DFT results

At the revPBE level, a free-standing 2D crystal of SnIn2Te4 shows a density of states within about 0.2 eV of the Fermi level of 0.248 states/eV per atom.
According to PBEsol, a sheet of WTe2 (+1% biaxial strain in its plane) has an electron affinity of 3.69 eV.
At the PET-OMat-S (machine-learned potential) level, CoCu3 [Cmmm, #65] ((001)-plane biaxial strain: -1.5%) shows an energy relative to the unstrained cell of 4.728 meV/atom and a mean in-plane stress, positive in tension of -4.426 GPa.
At the PET-OMAD-S (machine-learned potential) level, Nb2Cr2CN [P4mm, #99] (+3% [100] uniaxial strain) shows a volume of 11.3 Å³ per atom.
According to PBE, TaW5N6 [Pm] (-0.8% biaxial strain in the (001) plane) has a density of states within about 0.4 eV of the Fermi level of 0.469 states/eV per atom, an energy relative to the unstrained cell of 2.452 meV/atom and a mean in-plane stress, positive in tension of -4.548 GPa.
At the SevenNet-0+D3(BJ) (machine-learned potential) level, orthorhombic Ca2Si (-2% [010] uniaxial strain) shows an energy relative to the unstrained cell of 1.091 meV/atom and a uniaxial stress, positive in tension of -0.739 GPa.
Measurements on AgNiO2 (2H delafossite, charge-ordered tripled cell, P6322) find an ordered moment of 1.552 μB (for Ni, 4 K, neutron powder diffraction). At the HSE03 level, 2H-AgNiO2 [P6_3/mmc, #194] shows a largest spin moment on one atom of 1.205 μB.
According to LAK, anti-Ruddlesden-Popper Sr4Sb2O [I4/mmm, #139] (remark: doubtful: it includes the strain energy of another functional's geometry) has a formation energy of -1.71 eV per atom.
According to PBEsol, HfZrIrP [Pm, #6] (same cell size and shape as HfZrCoP) has a density of states within about 0.2 eV of the Fermi level of 0.648 states/eV per atom.
According to PBE+D3(BJ), BiSb3Te6 [Pm, #6] (-3% [010] uniaxial strain) has a lattice constant a of 7.517 Å, a lattice constant b of 4.170 Å, a lattice constant c of 10.46 Å, a density of 7.027 g/cm³, a mean distance to the nearest neighbour of 3.024 Å and a shortest distance from Sb to its first shell of neighbours of 2.983 Å.
According to PBE, ZrTi3Si4 [Pmm2] has a volume of 15.8 Å³ per atom.
At the PBEsol level, Fe2Co2N [P4/mmm, #123] shows a density of states within about 0.2 eV of the Fermi level of 0.913 states/eV per atom, a spin polarisation near the Fermi level of -44.70 % and a largest spin moment on one atom of 2.324 μB.
As measured, Sn (Fd-3m) has a volume of 34.19 Å³/atom (diffraction). At the LDA level, α-Sn shows a volume of 33.9 Å³ per atom.
According to r2SCAN, Co2Te2O9 [Fdd2, #43] has a magnetic moment of 0.23 μB per atom.
According to PBE+U, EuGdBr5 [C2/c] has a volume of 30.1 Å³ per atom.
At the r2SCAN level, Ga3AlP3As [Cm, #8] (+3% (001) biaxial strain, out-of-plane dimension fixed) shows an electron effective mass of 0.11 electron masses.
In experiments on unstrained WSe2 (P63/mmc), the band gap is 1.2 eV (indirect). According to GW (G₀W₀@PBE), 2H-WSe2 [P6_3/mmc, #194] (+3% (0001) biaxial strain, out-of-plane dimension fixed) (remark: doubtful) has a calculated band gap of 1.05 eV.
At the LDA level, PdAu4Cu3Sn4 [C2/m, #12] (1.5 GPa) shows a volume of 17.2 Å³ per atom.
According to PBE, BaZrIr6Si4 [P6/mmm] (on the lattice of CaZrIr6Si4) has a mean distance to the nearest neighbour of 2.541 Å and a mean distance from the Ba site to its 20 nearest neighbours of 3.333 Å.
At the PBE+D3(BJ) level, TiPtS4 [P2/m, #10] shows a volume of 18.2 Å³ per atom.
According to r2SCAN, cubic SrZrO3 [Pm-3m] (at 6 GPa) has a calculated smallest direct gap of 4.266 eV.
In experiments on SnO (P4/nmm), a = 3.796 Å (litharge type (B10)) and the density is 6.4 g/cm³ (tetragonal, PbO (red) type, X-ray). At the rev-vdW-DF2 level, alpha-SnO shows a lattice constant a of 3.846 Å, a lattice constant c of 4.845 Å, a density of 6.243 g/cm³ and a mean distance to the nearest neighbour of 2.246 Å.
As measured, HfSiO4 (I41/amd) at ambient pressure has a volume of 10.73 Å³/atom (diffraction). At the PBEsol level, HfSiO4 [P-3m1] (at 0.5 GPa) shows a volume of 22.2 Å³ per atom.
According to GFN1-xTB (tight binding), Ti4VCN4 [Immm, #71] has a volume of 8.7 Å³ per atom.
Experimentally, CdCl2 (R-3m) has a band gap of 6.4 eV (single crystal, near-normal-incidence reflectance). At the GW (G₀W₀@PBE) level, CdCl2 [P42/nmc] shows a calculated smallest direct gap of 4.685 eV.
According to rev-vdW-DF2, W2Mo2S7Se [P3m1, #156] has a calculated band gap of 0.79 eV.
At the PBE level, Au2In2Bi [P3m1, #156] shows a volume of 25.7 Å³ per atom.
At the PBEsol level, NiCu4Al2 [R3m, #160] ((0001)-plane biaxial strain: +2.25%) shows a density of states within about 0.2 eV of the Fermi level of 0.388 states/eV per atom.
According to PBEsol, PdAuAg2 [Pmm2, #25] ((001)-plane biaxial strain: -1%) has an energy relative to the unstrained cell of 2.471 meV/atom and a mean in-plane stress, positive in tension of -2.345 GPa.
According to WC, CoAg2Al3 [P3m1, #156] (non-spin-polarized) has a density of states within about 0.4 eV of the Fermi level of 0.588 states/eV per atom.
According to rev-vdW-DF2, WReTe4 [P-6m2, #187] has a volume of 25.7 Å³ per atom.
In experiments on unstrained NiO (rocksalt, Fm-3m), the hole mass is 6 m_e. At the PBEsol level, NiO [R-3m, #166] (+2% strain along [11-20], no Poisson relaxation) (remark: doubtful) shows a hole mass (harmonic mean over directions) of 1.008 m_e.